Calculated properties

In4C3N (space group #221); PBEsol; N(E) within ~0.2 eV of EF 0.537 states/eV per atom; GH 67.22 GPa; polycrystalline Young's modulus (Hill) 175.3 GPa; C11 249.6 GPa; C12 98.60 GPa; C44 62.22 GPa
rock-salt CrN, -3% uniaxial strain along [111]; PBEsol (remark: not the ground state); computed E_gap 0.00 eV
InGaAl4N6 (space group #156), +2.4% biaxial strain in the (11-20) plane, other dimensions held; HSE06@PBE; computed E_gap 2.31 eV
Na2SrPbS4 (space group #121); r²SCAN; E_form -1.19 eV per atom
ordered Rb0.5K0.5Au (space group #225), at 4 GPa; r²SCAN; atomic volume 27.7 Å³/atom
Li3SbO4 (space group #139), +2.4% biaxial strain in the (001) plane, other dimensions held; HSEsol; computed minimum direct band gap 3.670 eV
CuSnF6 (space group #148), +2% uniaxial strain along [0001], other dimensions held; PBEsol; N(E) within ~0.2 eV of EF 0.493 states/eV per atom; DOS spin polarization near EF -100 %; maximum site-projected spin moment 0.769 Bohr magnetons; total energy per atom referenced to zero strain 0.507 meV atom⁻¹; stress along the uniaxial loading direction (positive for tension) 1.547 GPa
omega-phase Ti; PBEsol; lattice parameter a 4.507 Å; cell length c 2.796 Å; ρ 4.850 g cm⁻³; nearest-neighbor distance averaged over all atoms 2.666 Å; smallest separation between any titanium atom and another atom 2.602 Å; vs lab value: a = 4.613, c = 2.825 Å (5.7 K, X-ray diffraction); Ti (α, hcp, P63/mmc): density = 4.51 g/cm³ (293 K)